First-principles data

Task: estimate the LDA result for an atomically thin sheet of Ni₃VTe₈ (both in-plane lattice constants changed by +0.75%).
Answer: work function 4.68 eV

Q: What does PET-OMat-S+D3(BJ) (machine-learned potential) give for ordered W₀.₂₅Mo₀.₇₅S₂ [No. 44] (-1.5% equibiaxial strain in (010))?
A: The energy relative to the unstrained cell is 6.532 meV/atom and the mean in-plane stress, positive in tension is -4.079 GPa.

Task: estimate the MACE-MPA-0 (machine-learned potential) result for cubic perovskite cesium lead fluoride (-1.5% equibiaxial strain in (001)).
Answer: lowest optical phonon at the zone centre (negative if imaginary) -53.24 cm⁻¹

Task: estimate the LDA result for WMo3Te8 [P-6m2] (+3% uniaxial strain along [0001]).
Answer: calculated smallest direct gap 0.965 eV

Q: What does revTPSS give for 15R-zinc sulfide (remark: doubtful: it includes the strain energy of another functional's geometry)?
A: The energy relative to the P63mc structure is -0.35 meV/atom.

Q: What does PBE give for TaY₂NO₈ [No. 8]?
A: The volume is 12.8 Å³ per atom.

Task: estimate the PBEsol result for ordered In₀.₅Al₀.₅P₀.₅Sb₀.₅ [No. 160] (+2.4% equibiaxial strain in (0001)).
Answer: lattice constant a 4.315 Å, lattice constant c 20.80 Å, density 4.376 g/cm³, mean distance to the nearest neighbour 2.580 Å, shortest distance from In to its first shell of neighbours 2.552 Å and longest distance from In to its first shell of neighbours 2.739 Å

Task: estimate the PBE result for ordered Hf₀.₂₅Zr₀.₇₅Se₂ [No. 12].
Answer: density of states within about 0.4 eV of the Fermi level 0.343 states/eV per atom

Task: estimate the WC result for TaW₃ [No. 10] (at the lattice parameters of W₃Mo).
Answer: density of states within about 0.2 eV of the Fermi level 0.348 states/eV per atom and mean Fermi velocity 7.873 10⁵ m/s

Task: estimate the PBEsol result for TiNaO₃ [No. 99].
Answer: formation energy -2.23 eV per atom

Q: What does PET-OMAD-S (machine-learned potential) give for dhcp palladium (initialized in the P63/mmc phase)?
A: The volume is 14.6 Å³ per atom.
In experiments on Pd (Fm-3m), the volume is 14.75 Å³/atom (diffraction).

Task: estimate the HSE06@PBE result for orthorhombic magnesium germanium nitride.
Answer: calculated band gap 4.13 eV
As measured, MgGeN2 (Pna21) has a band gap of 4.28 eV (film, optical transmittance).

Q: What does optB88-vdW give for ScInN2 [C2/m]?
A: The calculated band gap is 1.50 eV.

Task: estimate the r2SCAN+D3(BJ) result for ordered NbMoSe₂.₅Te₁.₅ [No. 6].
Answer: volume 23.2 Å³ per atom

Task: estimate the r2SCAN result for CrTlK₂F₆ [No. 225].
Answer: largest spin moment on one atom 2.880 μB

Task: estimate the r2SCAN+rVV10 result for SnYPI₂ [No. 187] (under 6 GPa).
Answer: lattice constant a 4.297 Å, lattice constant c 10.65 Å, density 4.802 g/cm³, mean distance to the nearest neighbour 2.904 Å and mean distance from the Sn site to its 6 nearest neighbours 3.185 Å

Task: estimate the PBEsol result for YLiSeTe [No. 156].
Answer: volume 25.1 Å³ per atom

Task: estimate the CHGNet 0.3.0 (machine-learned potential) result for ordered InAs₀.₇₅P₀.₂₅ [No. 215] (uniaxial strain ∥ [001]: +1.5%).
Answer: energy relative to the unstrained cell 0.009 meV/atom and uniaxial stress, positive in tension 0.079 GPa

Q: What does PET-OMat-S (machine-learned potential) give for Ga₂In₃ScN₆ [No. 8]?
A: The shear modulus (Hill average) is 62.23 GPa, the Young's modulus (Hill average) is 161.3 GPa, the Poisson's ratio (Hill average) is 0.296, the longitudinal speed of sound in a polycrystal is 6.029 km/s, the transverse speed of sound in a polycrystal is 3.245 km/s and the elastic Debye temperature is 443.8 K.

Q: What does PBE give for Ti₄C₃N [No. 221]?
A: The volume is 10.0 Å³ per atom.

Task: estimate the r2SCAN result for ordered Ge₂.₅Si₀.₅N₄ [No. 166] (-3.6% [11̄00] uniaxial strain, lateral dimensions fixed).
Answer: energy relative to the unstrained cell 23.79 meV/atom and uniaxial stress, positive in tension -21.92 GPa

Task: estimate the PBE result for IrPd₃ [No. 221].
Answer: bulk modulus 212 GPa

Task: estimate the PBEsol result for ordered ZnSe₀.₅Te₀.₅ [No. 31] (50% unlike-species pairs, Pm ordering).
Answer: density 5.593 g/cm³ and mean distance to the nearest neighbour 2.484 Å

Q: What does HSE06@PBE give for ordered Ga₀.₅Al₀.₅As₀.₅Sb₀.₅ [No. 160] (+1.5% [0001] uniaxial strain, lateral dimensions fixed)?
A: The calculated smallest direct gap is 0.948 eV.